Computed values

Crystal	Symmetry	System	Functional	Remark	Result	measured
KO2Cl	Cmcm	-	r2SCAN	-	V/N 18 Å3/atom	volume 18.07 Å³/atom (293 K, diffraction)
cubic perovskite SrFeO3	Pm-3m	+3% biaxial strain in the (110) plane	rVV10	-	magnetic moment 0.7 μB/atom	unstrained SrFeO3 (Pm-3m): saturation moment per atom 0.7 μB (in a saturating field, 4 K, pulsed-field magnetization along [111])
Zn2SeSF2	P1	-	r2SCAN	-	static relative permittivity 6	-
Al4Se3SCl4	P1	-	rVV10	-	reciprocal of the direction-averaged inverse hole effective mass 1.098 m_0; arithmetic mean of the Voigt and Reuss shear moduli 10.21 GPa; VRH Young's modulus 26.03 GPa; highest zone-center phonon frequency of the computed cell 531.6 cm⁻¹; excess enthalpy over a mechanical mixture of C2/m AlSCl and C2/m AlSeCl 2.164 meV atom⁻¹; Voigt-Reuss-Hill Poisson ratio ν_VRH 0.275	-
Ru5Cu3	Amm2	-	MACE-MPA-0 (machine-learned potential)	-	arithmetic mean of the Voigt and Reuss shear moduli 83.18 GPa; VRH Young's modulus 222.1 GPa; Voigt-Reuss-Hill Poisson ratio ν_VRH 0.335; aggregate compressional wave velocity VP 5.512 km/s; shear sound speed (polycrystalline) 2.746 km/s; elastic Debye temperature θD 389.2 K	-
MgZn2AsClI2	Pm	-	r2SCAN+D3(BJ)	doubtful: it includes the strain energy of another functional's geometry	E_form -1.0 eV per atom	-
Ca2HfTaN4	P2/m	-	BEEF-vdW	-	V/N 13 Å3/atom	-
Cd2Si2P3Sb	C2	-	r2SCAN	-	⟨dNN⟩ (Sb site, 4-fold coordination) 2.656 angstrom	-
RuGe	Pm-3m	-	LAK	-	density of electronic states g(E) within roughly 0.4 eV on either side of the Fermi level 0.213 states/eV per atom	-
Li3TaSe3S	Cm	-	HSE06	-	calculated minimum vertical band gap 3.331 eV	-
zinc-blende CdS	-	-	r2SCAN0	-	calculated minimum vertical band gap 3.034 eV	band gap 2.42 eV (sphalerite, 298 K)
Ge2Sn5C	Pmm2	-	HSE06	-	calculated energy band gap 0.0 eV	-